Computed values

| Compound | Symmetry | Case | Method | Cell volume per atom [Å3/atom] | measured |
|---|---|---|---|---|---|
| orthorhombic Sn5Ge2Si3 | Imm2 | - | MACE-MPA-0 (machine-learned potential) | 27.9 | - |
| cubic Co5NiTe8 | F-43m | - | r2SCAN meta-GGA | 20.8 | - |
| monoclinic Fe4Pt3Ni | C2/m | - | PET-OMat-S (machine-learned potential) | 13.3 | - |
| cubic Laves phase NpOs2 | - | - | HSE06 hybrid DFT | 17.9 | volume 17.78 Å³/atom (diffraction) |
| Cu5AuSn2 | Amm2 | -1.5% biaxial strain in the (001) plane | GGA-PBEsol | 14.6 | - |
| CO2 | Pbcn | -0.75% biaxial strain in the (100) plane | r2SCAN+D3(BJ) | 14.1 | unstrained CO2 (Pa-3): volume 14.82 Å³/atom (150 K, diffraction) |
| Y2Zr2O7 | Fd-3m | +2.4% uniaxial strain along [001] | r2SCAN meta-GGA | 13.3 | - |
| inverse Heusler Mn2CoGe | - | +2.4% uniaxial strain along [110] | MACE-MPA-0 (machine-learned potential) | 12.0 | - |